Simulation summary

Ag4C2N3F3 (space group P-62m) / PET-MAD-S 1.6 (machine-learned potential) (remark: doubtful: it includes the strain energy of another functional's geometry) / E_form: 0.3 eV/atom
Li2Zn2PAs (space group R3m), under biaxial strain of +2.4% in the (0001) plane / GGA-PBE / strain component in the direction normal to (0001): -0.983 %
PbSiCTe (space group R3m), at 3 GPa / r²SCAN+rVV10 / computed band gap: 0.0 eV
Fe2Mo (space group P6_3/mmc), under biaxial strain of +3% in the (10-10) plane / EAM (force field) / volume per atom: 14 Å3/atom
Cu2SSe (space group P3m1), -0.75% biaxial strain in the (0001) plane / PET-OMat-S (machine-learned potential) / volume per atom: 18 Å3/atom
Al3BP4 (space group P-43m) / GGA-PBE / ε_s: 11
Pd6GeSi2 (space group P-62m), +3% biaxial strain in the (0001) plane, other dimensions held / GGA-PBE / DOS near E_F (about ±0.2 eV): 0.225 states/eV per atom
SnGeSiN4 (space group Pm), -1% [100] uniaxial strain / HSE06@PBE / computed band gap: 3.0 eV
ordered Zr0.5Ti0.5Se2 (space group R-3m) / GGA-PBEsol / volume per atom: 20 Å3/atom [experiment: Zr0.5Ti0.5Se2 (P2/m): volume = 23.13 Å³/atom (diffraction)]
HfTaSe4, atomically thin sheet / GGA-PBE / minimum optical phonon frequency ω_min at the Γ point (imaginary modes negative): 63.11 1/cm
HfPtSe4 (space group P2/m), at 4 GPa / PET-OMAD-S+D3(BJ) (machine-learned potential) / volume per atom: 19 Å3/atom
CsSnIBr2 (space group P4/mmm), -1% [110] uniaxial strain / r²SCAN / E_strain: 0.339 meV per atom / uniaxial stress (tension positive): -0.239 GPa
FePSe3 (space group R-3), external pressure of 6 GPa / PBE+D3(BJ) (remark: doubtful) / volume per atom: 17 Å3/atom [experiment: FePSe3 (R3) at ambient pressure: volume = 22.43 Å³/atom (diffraction)]
ordered Ge1.5Si0.5C (space group P3m1), external pressure of 0.5 GPa / r²SCAN+rVV10 / lattice parameter along the a axis: 3.040 angstrom / lattice parameter c: 11.40 angstrom / theoretical density: 4.912 g/cm³ / average distance from each atom to its closest neighbor: 1.974 angstrom / distance from germanium to the closest atom in its first coordination shell: 1.973 angstrom / maximum first-shell bond length around germanium: 2.511 angstrom
Eu3FeO (space group Pm-3m), under biaxial strain of -1% in the (110) plane / GGA-PBE (remark: doubtful) / DOS near E_F (about ±0.2 eV): 2.235 states/eV per atom / spin polarisation of the electronic states near the Fermi level: 38.84 %
PtIn2 (space group Fm-3m), +2% biaxial strain in (001), no Poisson relaxation / GGA-PBEsol (remark: doubtful) / E_strain: 12.02 meV per atom
TiSnS4 (space group P3m1) / PBE+D3(BJ) / m_e*: 0.78 m_e
NiAs-type CrSb, external pressure of 5 GPa / GGA-PBE / net spin moment: 1.2 μB/atom
Zn4Se2STe (space group Pm), +0.75% biaxial strain in the (010) plane / PET-MAD-S 1.6 (machine-learned potential) / volume per atom: 24 Å3/atom
ordered W0.5Mo0.5Se2 (space group P-6m2), -1.5% [0001] uniaxial strain / PBE+D3(BJ) / lattice parameter along the a axis: 3.283 angstrom / lattice parameter c: 12.57 angstrom / theoretical density: 8.434 g/cm³ / average distance from each atom to its closest neighbor: 2.530 angstrom / distance from molybdenum to the closest atom in its first coordination shell: 2.526 angstrom / maximum first-shell bond length around molybdenum: 2.526 angstrom
Ba4Cr3O10 (space group I4/mmm) / PBE+U / highest spin magnetic moment among all atomic sites: 2.600 μB
Ir4Cd (space group R-3m), +0.75% biaxial strain in the (0001) plane / r²SCAN / computed band gap: 0.0 eV
Ti3Al5 (space group Pmmm) / r²SCAN / volume per atom: 16 Å3/atom
Fe (space group Fm-3m) / GGA-PBEsol (remark: doubtful) / theoretical density: 9.418 g/cm³ / average distance from each atom to its closest neighbor: 2.406 angstrom / lattice parameter along the a axis: 3.402 angstrom / average Fe-site bond length (12 nearest neighbors): 2.406 angstrom [experiment: Fe (Fm-3m): a = 3.577 Å (nanostructure); Fe (bc cubic, Im-3m): density = 7.86 g/cm³ (293 K)]